Simulation summary

Crystal & Space group & System & experimental value & Theory & Remark & Atomic volume [Å³/atom] \\
\hline
PdCd & #221 & - & PdCd (P4/mmm): volume = 16.64 Å³/atom (diffraction) & PET-MAD-S 1.6 (machine-learned potential) & - & 17 \\
NbFe2In & #225 & +2% (110) biaxial strain & - & MACE-MPA-0 (machine-learned potential) & - & 15 \\
Zr2Co2Ag & #71 & -1.5% (001) biaxial strain & - & DFT-HSE06 & doubtful: it relaxed to a cell whose proportions differ from the given one's by over 8% & 17 \\
VSe & #187 & - & VSe (P63/mmc): volume = 16.59 Å³/atom (diffraction) & PET-OMat-S (machine-learned potential) & - & 16 \\
CsRbLiInH6 & #156 & -0.8% (0001) biaxial strain & - & DFT-r2SCAN & - & 17 \\
In2Al & P4/mmm & - & - & rev-vdW-DF2 & - & 25 \\
LaIrSiP & #129 & - & - & MACE-MPA-0 (machine-learned potential) & - & 20 \\
cadmoselite (CdSe) & - & +2% (10-10) biaxial strain & unstrained CdSe (P63mc): volume = 28.05 Å³/atom (diffraction) & DFT-PBEsol & - & 29 \\
Hg4S2SeTe & R3m & - & - & PET-MAD-S 1.6 (machine-learned potential) & - & 29 \\
AgPN2 & #122 & - & - & DFT-PBEsol & - & 11 \\
PdNi2Ge4 & #166 & - & - & r2SCAN+rVV10 & - & 15 \\
Ta2VRu3Co3Pt3 & #2 & - & - & r2SCAN+rVV10 & - & 13 \\
Hf2ZrS6 & #8 & uniaxial strain ε = +2% along [100] & - & vdW-DF & - & 23 \\
CuSn2 & Fm-3m & - & - & M06-SX & - & 22 \\
WRu3 & #123 & - & - & r2SCAN+SOC & - & 14 \\
BaHOBr & P63mc & - & - & DFT-r2SCAN & - & 24 \\
Ni2Al & #189 & - & - & MACE-MPA-0 (machine-learned potential) & - & 12 \\
Zr3TiC & #221 & - & - & HSEsol+SOC & - & 18 \\
LaTiNi2Zn & I-4m2 & - & - & DFT-r2SCAN & - & 17 \\
Ti2WAl & P4/mmm & - & - & DFT-PBEsol & - & 16 \\
LiAuH2 & R-3m & +1.5% uniaxial strain along [0001] & - & optB88-vdW & - & 11 \\
YIn2Sc3O6 & C2/m & - & - & DFT-r2SCAN & - & 16 \\
MgHgO2 & R-3m & - & - & optB88-vdW & - & 14 \\
Pb2TiNbO6 & #123 & -1% (001) biaxial strain & - & SCAN+rVV10 & - & 13 \\
NbSn2PtTe8 & #10 & - & - & optPBE-vdW & - & 31 \\
HfTaW4C4 & #10 & - & - & DFT-HSE06 & - & 12 \\
Al2BNP2 & #8 & - & - & DFT (LDA) & - & 14 \\
B2 ScAl & Pm-3m & - & - & DFT (LDA) & - & 18 \\
GaAl6P4As3 & #160 & +1% (11-20) biaxial strain & - & DFT-PBEsol & - & 22 \\
TaNbTe2 & #189 & - & - & vdW-DF-cx & - & 21 \\
CdIn2SiN4 & #121 & - & - & DFT-r2SCAN & - & 14 \\
NiTiAl2 & #156 & - & - & DFT-PBEsol & - & 14 \\